| Compound | Symmetry | Method | Remark | Result | expt. |
|---|---|---|---|---|---|
| N6Nb3Ta2V | P3 | MACE-MPA-0 (machine-learned potential) | - | arithmetic mean of the Voigt and Reuss shear moduli 82.24 GPa; Young's modulus (Voigt–Reuss–Hill average) 223.2 GPa; ω_max(Γ) of the simulation cell 552.9 cm^-1; mixing energy relative to Ta5VN6 and Nb5VN6 in the P-6 structure -0.356 meV per atom; νH 0.357; isotropic aggregate VP 6.191 km s⁻¹ | - |
| Sc3Ta3Ga2N2 | Amm2 | PET-OMAD-S (machine-learned potential) | - | arithmetic mean of the Voigt and Reuss shear moduli 76.28 GPa; Young's modulus (Voigt–Reuss–Hill average) 194.6 GPa; ω_max(Γ) of the simulation cell 548.4 cm^-1; νH 0.275; isotropic aggregate VP 5.138 km s⁻¹; polycrystalline shear wave velocity 2.861 km s⁻¹ | - |
| NiRuSi2Zr | I-4m2 | SevenNet-0 (machine-learned potential) | - | arithmetic mean of the Voigt and Reuss shear moduli 42.18 GPa; Young's modulus (Voigt–Reuss–Hill average) 116.9 GPa; stiffness matrix element C11 200.0 GPa; stiffness matrix element C12 136.3 GPa; stiffness matrix element C13 157.7 GPa; stiffness matrix element C33 274.3 GPa | - |
| Ge3Si3Ti2W | C2 | PET-OMAD-S (machine-learned potential) | - | arithmetic mean of the Voigt and Reuss shear moduli 108.4 GPa; Young's modulus (Voigt–Reuss–Hill average) 262.5 GPa; ω_max(Γ) of the simulation cell 352.3 cm^-1; mixing energy relative to Ti2WGe6 and Ti2WSi6 in the C222 structure 21.36 meV per atom; νH 0.211; isotropic aggregate VP 6.295 km s⁻¹ | - |
| AlAs6Ga4In | C222 | PET-MAD-S 1.6 (machine-learned potential) | - | arithmetic mean of the Voigt and Reuss shear moduli 37.29 GPa; Young's modulus (Voigt–Reuss–Hill average) 93.30 GPa; ω_max(Γ) of the simulation cell 358.3 cm^-1; mixing energy relative to InGa2As3 and AlGa2As3 in the I-4m2 structure 1.468 meV per atom; νH 0.251; empirical-model Hv 5.631 GPa | - |
| AuCu3Mg4Sn4 | P-43m | PET-MAD-S 1.6 (machine-learned potential) | - | arithmetic mean of the Voigt and Reuss shear moduli 39.84 GPa; Young's modulus (Voigt–Reuss–Hill average) 100.1 GPa; ω_max(Γ) of the simulation cell 264.3 cm^-1; mixing energy relative to MgCuSn and MgAuSn in the F-43m structure 1.513 meV per atom; νH 0.257; isotropic aggregate VP 4.320 km s⁻¹ | - |
| ordered Mg0.8Zn0.2O | I4/m | SevenNet-l3i5 (machine-learned potential) | - | arithmetic mean of the Voigt and Reuss shear moduli 90.83 GPa; Young's modulus (Voigt–Reuss–Hill average) 226.7 GPa; stiffness matrix element C11 255.5 GPa; stiffness matrix element C12 90.80 GPa; stiffness matrix element C13 101.9 GPa; stiffness matrix element C33 248.1 GPa | - |
| Ta2NbSi6 | C222 | SevenNet-l3i5 (machine-learned potential) | - | arithmetic mean of the Voigt and Reuss shear moduli 82.50 GPa; Young's modulus (Voigt–Reuss–Hill average) 214.8 GPa; νH 0.302; isotropic aggregate VP 6.097 km s⁻¹; polycrystalline shear wave velocity 3.249 km s⁻¹; Debye temperature ΘD from the average sound velocity 441.0 K | - |
| Cd7S4Se3TeZn | Pm | PET-OMAD-S (machine-learned potential) | - | arithmetic mean of the Voigt and Reuss shear moduli 16.43 GPa; Young's modulus (Voigt–Reuss–Hill average) 44.82 GPa; ω_max(Γ) of the simulation cell 297.4 cm^-1; mixing energy relative to Cd8S4Se3Te and Zn8S4Se3Te in the Pm structure -3.027 meV per atom | - |
| Pb2SnS2Se | Cm | DFT-PBE | - | arithmetic mean of the Voigt and Reuss shear moduli 22.49 GPa; Young's modulus (Voigt–Reuss–Hill average) 56.65 GPa; νH 0.260; isotropic aggregate VP 3.190 km s⁻¹; polycrystalline shear wave velocity 1.818 km s⁻¹ | - |
| Cd3Mg3SSe11Zn6 | P31m | PET-MAD-S 1.6 (machine-learned potential) | - | arithmetic mean of the Voigt and Reuss shear moduli 20.93 GPa; Young's modulus (Voigt–Reuss–Hill average) 55.53 GPa; ω_max(Γ) of the simulation cell 337.9 cm^-1; mixing energy relative to MgCdZn2S4 and MgCdZn2Se4 in the P3m1 structure 4.775 meV per atom; νH 0.327; isotropic aggregate VP 4.139 km s⁻¹ | - |
| Sc2In2AlGa3N8 | C2/m | PET-MAD-S 1.6 (machine-learned potential) | - | arithmetic mean of the Voigt and Reuss shear moduli 117.3 GPa; Young's modulus (Voigt–Reuss–Hill average) 299.9 GPa; ω_max(Γ) of the simulation cell 667.0 cm^-1; mixing energy relative to ScInAl2N4 and ScInGa2N4 in the Imma structure 4.412 meV per atom; νH 0.278; isotropic aggregate VP 7.596 km s⁻¹ | - |
| ordered In0.5Ga1.5O3 | R3 | SevenNet-l3i5 (machine-learned potential) | - | arithmetic mean of the Voigt and Reuss shear moduli 73.16 GPa; Young's modulus (Voigt–Reuss–Hill average) 193.4 GPa; stiffness matrix element C11 316.9 GPa; stiffness matrix element C12 154.7 GPa; stiffness matrix element C13 106.9 GPa; stiffness matrix element C33 272.5 GPa | - |
| Sc3AlN4 | Pm-3m | SevenNet-0 (machine-learned potential) | - | arithmetic mean of the Voigt and Reuss shear moduli 121.8 GPa; Young's modulus (Voigt–Reuss–Hill average) 307.3 GPa; mixing energy relative to ScN and AlN in the Fm-3m structure 87.56 meV per atom; νH 0.261; isotropic aggregate VP 9.492 km s⁻¹; polycrystalline shear wave velocity 5.395 km s⁻¹ | - |
| ordered Si0.125Ge0.875 | P-43m | Tersoff (force field) | - | arithmetic mean of the Voigt and Reuss shear moduli 57.67 GPa; Young's modulus (Voigt–Reuss–Hill average) 138.9 GPa; mixing enthalpy (reference states: Si and Ge, both in space group Fd-3m) 3.595 meV per atom; νH 0.204; empirical-model Hv 8.709 GPa; isotropic aggregate VP 5.572 km s⁻¹ | - |
| rhombohedral germanium telluride | - | PET-OMAD-S (machine-learned potential) | - | arithmetic mean of the Voigt and Reuss shear moduli 27.15 GPa; Young's modulus (Voigt–Reuss–Hill average) 66.45 GPa; stiffness matrix element C11 87.61 GPa; stiffness matrix element C12 20.01 GPa; stiffness matrix element C13 28.04 GPa; stiffness matrix element C33 46.01 GPa | shear modulus 20 GPa (resonant ultrasound spectroscopy at room temperature), Young's modulus 50.9 GPa (resonant ultrasound spectroscopy at room temperature) |
| C2SiZr | P63mc | MACE-MPA-0 (machine-learned potential) | - | arithmetic mean of the Voigt and Reuss shear moduli 34.40 GPa; Young's modulus (Voigt–Reuss–Hill average) 95.71 GPa; stiffness matrix element C11 202.7 GPa; stiffness matrix element C12 119.8 GPa; stiffness matrix element C13 113.5 GPa; stiffness matrix element C33 221.2 GPa | - |
| Al2NP | P3m1 | DFT-PBE | doubtful | arithmetic mean of the Voigt and Reuss shear moduli 55.73 GPa; Young's modulus (Voigt–Reuss–Hill average) 143.2 GPa; stiffness matrix element C11 177.3 GPa; stiffness matrix element C12 76.70 GPa; stiffness matrix element C13 64.51 GPa; stiffness matrix element C33 239.7 GPa | - |
| CdHgSe4Zn2 | P-42m | PET-OMAD-S+D3(BJ) (machine-learned potential) | - | arithmetic mean of the Voigt and Reuss shear moduli 19.97 GPa; Young's modulus (Voigt–Reuss–Hill average) 54.11 GPa; ω_max(Γ) of the simulation cell 217.6 cm^-1; mixing energy relative to Zn3CdSe4 and CdHg3Se4 in the P-43m structure 3.603 meV per atom; νH 0.355; isotropic aggregate VP 3.709 km s⁻¹ | - |
| Na6I5Cl | C2/m | SevenNet-0 (machine-learned potential) | - | arithmetic mean of the Voigt and Reuss shear moduli 7.28 GPa; Young's modulus (Voigt–Reuss–Hill average) 18.85 GPa; ω_max(Γ) of the simulation cell 154.9 cm^-1; mixing energy relative to NaCl and NaI in the Fm-3m structure 14.63 meV per atom; νH 0.294; isotropic aggregate VP 2.692 km s⁻¹ | - |
| PbSSeSn | P3m1 | PET-OMAD-S (machine-learned potential) | - | arithmetic mean of the Voigt and Reuss shear moduli 19.54 GPa; Young's modulus (Voigt–Reuss–Hill average) 48.25 GPa; stiffness matrix element C11 49.83 GPa; stiffness matrix element C12 21.35 GPa; stiffness matrix element C13 20.24 GPa; stiffness matrix element C33 49.18 GPa | - |
| ordered Pt2Si0.25Ge0.75 | P4/mmm | PET-OMAD-S (machine-learned potential) | - | arithmetic mean of the Voigt and Reuss shear moduli 55.13 GPa; Young's modulus (Voigt–Reuss–Hill average) 151.2 GPa; ω_max(Γ) of the simulation cell 355.9 cm^-1; νH 0.371; isotropic aggregate VP 4.169 km s⁻¹; polycrystalline shear wave velocity 1.885 km s⁻¹ | - |
| CdHg7Te10Zn2 | P1 | PET-OMAD-S (machine-learned potential) | - | arithmetic mean of the Voigt and Reuss shear moduli 13.46 GPa; Young's modulus (Voigt–Reuss–Hill average) 36.47 GPa; ω_max(Γ) of the simulation cell 176.3 cm^-1; mixing energy relative to Cd4ZnTe5 and Hg4ZnTe5 in the Cm structure 1.013 meV per atom | - |
| Mo2W5 | C2/m | PET-OMat-S (machine-learned potential) | - | arithmetic mean of the Voigt and Reuss shear moduli 136.0 GPa; Young's modulus (Voigt–Reuss–Hill average) 351.4 GPa; νH 0.292; isotropic aggregate VP 5.309 km s⁻¹; polycrystalline shear wave velocity 2.879 km s⁻¹; Debye temperature ΘD from the average sound velocity 379.1 K | - |